First-principles data

Mn2Ga3 (space group P-3m1), biaxially strained by -1.2% in the (0001) plane
functional: PBEsol
net spin moment: 0.63 Bohr magnetons per atom

K2NiF4-type K2MnF4
functional: HSE06
highest spin magnetic moment among all atomic sites: 4.640 Bohr magnetons
expt.: ordered moment 4.54 μB (K2NiF4 type, single crystal, for Mn, 4.2 K, neutron scattering)

C10H10Cl4N2Pt (space group C2/m), at 6 GPa
functional: rVV10
effective mass of electrons: 1.95 mₑ

PbCdZn2Se4 (space group P3m1)
functional: TASK
effective mass of electrons: 0.86 mₑ

MoTiSiC3 (space group P3m1)
functional: PBEsol
volume: 11.9 Å³ per atom

Eu4Sb2O (space group I4/mmm), biaxially strained by +1.6% in the (001) plane
functional: PBEsol
net spin moment: 4.00 Bohr magnetons per atom

AgTaF6 (space group P4_2/mcm)
functional: HSE06
theoretical minimum direct energy gap: 5.719 eV
c11: 41.70 GPa
c12: 22.68 GPa
c13: 19.99 GPa
c33: 37.97 GPa
c44: -1.89 GPa

NbSn2 (space group Fddd), at p = 2 GPa
functional: PBEsol
volume: 21.5 Å³ per atom
expt.: NbSn2 (Fddd) at ambient pressure: volume 22.19 Å³/atom (diffraction)

chalcopyrite AgInSe2, +2.4% [001] uniaxial strain, lateral dimensions fixed
functional: r2SCAN
onset of the high-absorption region (α ≥ 10/μm): 1.928 eV
R(589 nm): 27.85 %
refractive index n (λ = 589 nm): 3.094
imaginary part of the refractive index at 589 nm: 0.626
refractive index n (λ = 193 nm): 1.941
imaginary part of the refractive index at 193 nm: 2.007
expt.: unstrained AgInSe2 (chalcopyrite, I-42d): refractive index 2.62 (at 10600 nm)

Co2Ni2Cu3 (space group Imm2), -1.5% axial strain in the [001] direction
functional: PBEsol
net spin moment: 0.60 Bohr magnetons per atom

Nb3Si2 (space group P4/mbm)
functional: PBEsol
E_f: -0.71 eV atom⁻¹

RbIn2TiCl6 (space group R3)
functional: PET-OMat-S (machine-learned potential)
lowest Γ-point phonon frequency excluding acoustic modes (imaginary reported as negative): 25.76 cm^-1

Cd3Be2Se4Te (space group Imm2)
functional: PBE0-1/3
volume: 24.3 Å³ per atom

SrAg2GeO4 (space group I222)
functional: vdW-DF-cx
near-Fermi-level density of states (DOS, window half-width ≈ 0.2 eV): 0.038 states/eV per atom

NaNbO3 (space group P4mm), [001], [110] shear strain component = +5.4%
functional: HSE06
remark: doubtful
hole eff. mass (directional harmonic avg.): 1.486 mₑ

Co3Ge2S2 (space group R-3m)
functional: LDA
net spin moment: 0.07 Bohr magnetons per atom